Simulation summary

GaBAs2 [R3m]
functional: GGA-PBE
cell volume per atom: 18.7 Å3/atom

Ca [Im-3m]
functional: r2SCAN meta-GGA
cell volume per atom: 43.5 Å3/atom
observed: Ca (Fm-3m): volume = 43.63 Å³/atom (299 K, diffraction)

Ca1 O6 Sr1 Ti2 [Pmm2]
functional: r2SCAN+rVV10
cell volume per atom: 11.7 Å3/atom

B2 Cr1 Ni1 Pd2 [C222]
functional: GGA-PBE
cell volume per atom: 11.8 Å3/atom

Mo2 Si8 Ta1 W1 [Cmm2], 1.5 GPa
functional: r2SCAN+rVV10
cell volume per atom: 13.5 Å3/atom

C2 Mo1 Si1 [P6$_{3}$mc], +2% isotropic strain within the (0001) plane
functional: GGA-PBEsol
cell volume per atom: 11.8 Å3/atom

ScSi3 [Pm-3m]
functional: PET-OMat-S (machine-learned potential)
cell volume per atom: 15.5 Å3/atom

As2 In7 P5 [Imm2], ordered Imm2 structure with 48% unlike-atom pairs
functional: GGA-PBEsol
cell volume per atom: 26.2 Å3/atom

C1 Ge1 Se1 Zn1 [I2$_{1}$2$_{1}$2$_{1}$], 5 GPa
functional: GGA-PBEsol
cell volume per atom: 15.9 Å3/atom

B2 YZn
functional: optB88-vdW
cell volume per atom: 22.7 Å3/atom
observed: volume = 22.90 Å³/atom (diffraction)

SnGeSeTe [R3m]
functional: GGA-PBE
cell volume per atom: 28.3 Å3/atom

α-Mn$_{2}$O$_{3}$ [Ia$\bar{3}$], +0.75% uniaxial strain parallel to [001]
functional: GGA-PBEsol
cell volume per atom: 10.4 Å3/atom
observed: unstrained Mn2O3 (Ia-3): volume = 10.43 Å³/atom (diffraction)

Mo1 Si4 Ti1 [Amm2], +3% isotropic strain within the (001) plane
functional: GGA-PBE
cell volume per atom: 14.5 Å3/atom

Mo4 S3 Te5 [Pm], +3% isotropic strain within the (001) plane
functional: PET-OMAD-S+D3(BJ) (machine-learned potential)
cell volume per atom: 21.6 Å3/atom

S1 Se1 Zn2 [P$\bar{4}$m2]
functional: PBEsol+U
cell volume per atom: 20.8 Å3/atom

Fe3 O4 [F$\bar{4}$3m]
functional: r2SCAN meta-GGA
cell volume per atom: 10.6 Å3/atom
observed: volume = 10.56 Å³/atom (diffraction)